First-principles data

HSE06@PBE predicts that MgSeO4 [Cmcm] (+1.5% biaxial strain in the (001) plane) has a calculated E_gap of 4.82 eV.
GGA-PBEsol gives orthorhombic LaNiZn₂ [Cmmm] (+1.2% [010] uniaxial strain) a calculated E_gap of 0.00 eV.
WC predicts that hexagonal HfSiC₂ [P6₃mc] has a calculated E_gap of 0.96 eV.
GGA-PBEsol gives tetragonal ordered PbZr₀.₅Ti₀.₅O₃ [I4mm] ((001) biaxial strain, ε_∥ = -2.4%, ε_⊥ = 0) a calculated E_gap of 2.20 eV.
HSE gives a sheet of HfVTe4 a calculated E_gap of 0.00 eV.
HSE03 predicts that wurtzite CdS [P6₃mc] has a calculated E_gap of 1.95 eV. Experimentally, it has a band gap of 2.4 eV (greenockite).
PBE0@PBE predicts that cubic NaLaSn₂O₆ [Fm3̄m] has a calculated E_gap of 3.71 eV.
GW (G0W0@PBE) predicts that Cd3S2Se [C2] has a calculated E_gap of 1.18 eV.
PBE0@PBE gives orthorhombic ordered Ga₀.₅Al₀.₅P₀.₅As₀.₅ [Pmm2] (-0.8% [010] uniaxial strain) a calculated E_gap of 2.45 eV.
GLLB-SC gives tetragonal ScNbO₄ [P4̄m2] (at 4 GPa) a calculated E_gap of 4.00 eV. As measured, ScNbO4 (monoclinic wolframite-type, P2/c) at ambient pressure has a band gap of 4.8 eV (powder, UV-vis diffuse reflectance).
GGA-PBE gives monoclinic AgCu₇O₄ [P2/m] (ε_biax = +1.5% in the (010) plane) a calculated E_gap of 0.52 eV.
LDA gives a two-dimensional structure of Zn₂NBr a calculated E_gap of 1.00 eV.
GGA-PBE gives GaBi [R-3m] a calculated E_gap of 0.00 eV.
WC gives orthorhombic WTiV₂Si₄ [Pmm2] (ε_biax = -2.25% in the (100) plane) a calculated E_gap of 0.00 eV.
HSE06@PBE predicts that tetragonal ordered Sn₀.₅Ge₀.₅O₂ [I4̄m2] (+2.4% uniaxial deformation along [001], cell otherwise fixed) has a calculated E_gap of 2.37 eV.
PBE0 gives tetragonal Pb₂SnTiO₆ [P4/mmm] (remark: doubtful: the step to a band edge, which was taken from another method's bands, may not hold here) a calculated E_gap of 3.78 eV.
B3LYP predicts that ScGaN2 [P3m1] (+1.8% shear strain between [11-20] and [0001]) has a calculated E_gap of 4.06 eV.
GGA-PBEsol predicts that rhombohedral ordered K₀.₅Li₀.₅NbO₃ [R3m] (ε_biax = -1.6% in the (0001) plane) has a calculated E_gap of 2.12 eV.
HSE06@PBE predicts that orthorhombic Li₃PO₄ [Pnma] (ε_biax = -3% in the (001) plane) has a calculated E_gap of 7.96 eV. When unstrained Li3PO4 (Pnma) is measured, the optical gap is 8.16 eV (single crystal, 293 K, optical absorption edge at K = 100 cm-1).
GGA-PBEsol predicts that monoclinic ordered InP₀.₂As₀.₈ [Cm] (ε_biax = -3% in the (001) plane) has a calculated E_gap of 0.00 eV.
GGA-PBEsol predicts that rhombohedral ordered Mg₀.₅Zn₀.₅O [R3̄m] (ε_biax = -4.5% in the (0001) plane) has a calculated E_gap of 2.79 eV. As measured, Mg0.5Zn0.5O (alloy, P63mc) has a band gap of 4.5 eV (film).
r²SCAN gives zircon-type LuVO₄ (+4.5% uniaxial deformation along [001], cell otherwise fixed) a calculated E_gap of 3.19 eV. In the lab, unstrained LuVO4 (I41/amd) shows a band gap of 3.8 eV (single crystal).
revTPSS predicts that trigonal In₃Ga₂AlN₆ [P3m1] (remark: doubtful: the gap is so narrow that the bands may be crossed or inverted) has a calculated E_gap of 0.08 eV.
HSE06@PBE gives K2PdCl4 [P4/mmm] (-0.75% biaxial strain in the (001) plane) a calculated E_gap of 3.00 eV. In the lab, unstrained K2PdCl4 (P4/mmm) shows an optical gap of 1.83 eV (single crystal, 8 K, optical absorption).
HSE06@PBE predicts that HfZrO4 [P-4m2] (+2.4% biaxial strain in the (001) plane) has a calculated E_gap of 5.78 eV.
GLLB-SC gives CdSnF6 [R-3] (+4.5% biaxial strain in the (0001) plane) a calculated E_gap of 7.17 eV.
GGA-PBE predicts that cubic Mn₃O₄ [F4̄3m] has a calculated E_gap of 0.00 eV.
HSE gives a two-dimensional structure of ordered Hf₀.₅Ti₀.₅S₂ a calculated E_gap of 1.26 eV.
WC gives cubic BaSnO₃ [Pm3̄m] a calculated E_gap of 0.30 eV. Experiment gives BaSnO3 (Pm-3m) a band gap of 3.1 eV (perovskite).
PBE0 predicts that zinc-blende ZnO has a calculated E_gap of 3.00 eV. Experiment gives it a band gap of 3.27 eV (zinc blende).
PW91 predicts that Li2HfMoO6 [C2] (-2.4% biaxial strain in the (010) plane, other dimensions held) has a calculated E_gap of 2.52 eV.
GGA-PBEsol gives cubic Cr₃Ge [Pm3̄m] (ε_biax = -0.75% in the (111) plane) a calculated E_gap of 0.00 eV. Experiment gives unstrained Cr3Ge (A15, Pm-3n) a band gap of 0 eV (a metal, no gap).